DFT results

Q: What does BLYP give for NaV2O4 [C2/c]?
A: The spin contribution to the V magnetic moment is 1.16 μ_B.

Task: estimate the PBE0 result for corundum-type chromium(III) oxide.
Answer: spin contribution to the Cr magnetic moment 2.42 μ_B
In experiments on Cr2O3 (R-3c), the ordered moment is 2.8 μB (for Cr, 4.2 K).

Q: What does BLYP give for pyrite FeS2 [Pa-3]?
A: The spin contribution to the Fe magnetic moment is 0.00 μ_B.

Q: What does r2SCAN0 give for B1 magnesium sulfide (remark: of the electrons alone, at long wavelengths)?
A: The n is 2.16 and the birefringence magnitude is 0.000.
Experimentally, it has a refractive index of 2.271 (B1, at 589 nm).

Q: What does optB88-vdW give for La10OSe14 [I41/acd, No. 142]?
A: The E_f is -2.25 eV per atom.

Q: What does OFR2 give for half-Heusler TiNiSb?
A: The spin contribution to the Ti magnetic moment is 0.00 μ_B.

Q: What does r2SCAN give for Ba5(BO3)3F [Pnma]?
A: The V/N is 16.4 Å^3/atom.
Experiment gives it a volume of 16.12 Å³/atom (293 K, diffraction).

Task: estimate the BLYP result for Cs2Hg3S4 [Ibam, No. 72].
Answer: V/N 34.7 Å^3/atom
In experiments on it, the volume is 29.19 Å³/atom (293 K, diffraction).

Task: estimate the r2SCAN+D3 result for anatase titanium dioxide [I41/amd, No. 141].
Answer: V/N 11.3 Å^3/atom
As measured, TiO2 (I41/amd) has a volume of 11.36 Å³/atom (diffraction).

Task: estimate the HSE06 result for CsYCdSe3 [Cmcm, No. 63].
Answer: theoretical band gap Eg 3.10 eV
Measurements on it find an optical gap of 2.54 eV (for light along the 11.1 Å axis, at an unstated temperature, by optical absorption, on a single crystal).

Q: What does optB86b-vdW give for Cd2Re2O7 [Fd-3m, No. 227]?
A: The E_f is -1.49 eV per atom.

Task: estimate the optB88-vdW result for SrMg3SiN4 [I41/a, No. 88].
Answer: E_f -1.20 eV per atom

Q: What does PET-MAD (a learned potential that was trained on r2SCAN), at its own relaxed structure and not DFT's give for rock-salt TaC [Fm-3m]?
A: The V/N is 11.1 Å^3/atom.
Experimentally, TaC (Fm-3m) has a volume of 11.04 Å³/atom (diffraction).

Task: estimate the vdW-DF-cx result for Cs2Sb [Pnma].
Answer: theoretical band gap Eg 0.40 eV

Task: estimate the vdW-DF2 result for GdIr2 [Fd-3m].
Answer: a-axis lattice constant 7.819 Å
In the lab, it shows a = 7.55 Å (C15 Cu2Mg type).

Task: estimate the PBEsol result for tetragonal CsAuBr3 perovskite.
Answer: a-axis lattice constant 7.648 Å and length of lattice vector c 11.271 Å
Experimentally, it has a = 7.787 Å (tetragonal distorted perovskite, single crystal, 298 K, single-crystal X-ray diffraction).

Task: estimate the B3LYP result for CsTbCdSe3 [Cmcm, No. 63] (remark: 4f levels left out).
Answer: theoretical band gap Eg 3.26 eV
In experiments on it, the band gap is 2.67 eV (single crystal, (010) face).

Task: estimate the rev-vdW-DF2 result for chromium tribromide [R-3, No. 148].
Answer: V/N 26.4 Å^3/atom
Experiment gives it a volume of 25.74 Å³/atom (diffraction).

Task: estimate the HSE06+D3 result for rutile manganese(II) fluoride (remark: D3 may have made this false).
Answer: Debye temperature 394 K
As measured, MnF2 (P42/mnm) has a Debye temperature of 367 K (rutile, from elastic constants).

Q: What does RPBE give for manganese bismuth telluride [R-3m, No. 166] (remark: it relaxed far from the starting structure)?
A: The E_f is -0.23 eV per atom.

Task: estimate the rev-vdW-DF2 result for delafossite PdCrO2 (remark: in its own antiferromagnetic order).
Answer: magnetization M 0.00 μ_B/atom

Task: estimate the r2SCAN result for hcp yttrium [P63/mmc, No. 194].
Answer: longitudinal sound speed 4.27 km s⁻¹, transverse sound velocity 2.56 km s⁻¹ and Debye temperature 261 K
Experiment gives Y (P63/mmc) a longitudinal speed of sound of 4280 m/s (α), a transverse speed of sound of 2.52 km/s and a Debye temperature of 268 K (0 K, calorimetric).

Q: What does r2SCAN+D4 give for chalcopyrite copper indium diselenide [I-42d, No. 122]?
A: The bulk modulus B is 64 GPa.
Measurements on it find a bulk modulus of 72 GPa (X-ray diffraction in a diamond anvil cell).

Q: What does BEEF-vdW give for cobalt antimonate [P42/mnm, No. 136]?
A: The V/N is 11.9 Å^3/atom.
Measurements on CoSb2O6 (P42/mnm) find a volume of 11.14 Å³/atom (diffraction).

Task: estimate the AM05 result for 1T-vanadium diselenide [P-3m1, No. 164] (remark: it relaxed far from the starting structure).
Answer: magnetization M 0.13 μ_B/atom

Task: estimate the RPBE result for monoclinic copper germanium sulfide.
Answer: V/N 19.6 Å^3/atom

Q: What does PBE+U give for barium nickel tantalate [P-3m1, No. 164]?
A: The clamped-ion dielectric permittivity ε(∞) is 4.83.

Task: estimate the HSE06 result for LaAl [Cmcm, No. 63].
Answer: V/N 26.6 Å^3/atom

Q: What does OFR2 give for marcasite-type RuP2 [Pnnm]?
A: The theoretical band gap Eg is 0.56 eV.
Experimentally, RuP2 (Pnnm) has a band gap of 1.0 eV (powder, 300 K, handbook value).

Task: estimate the HSE06+D3 result for ScPd [Pm-3m, No. 221].
Answer: E_f -1.03 eV per atom
Measurements on it find a formation enthalpy of -179 kJ/mol.

Task: estimate the PBE+D3 result for AlB2-type chromium diboride [P6/mmm, No. 191] (remark: in its own antiferromagnetic order).
Answer: magnetization M 0.00 μ_B/atom

Task: estimate the B3LYP result for Na2Be4(B2O5)(BO3)2 [P1, No. 1] (with r2SCAN cell and atomic positions).
Answer: theoretical band gap Eg 7.17 eV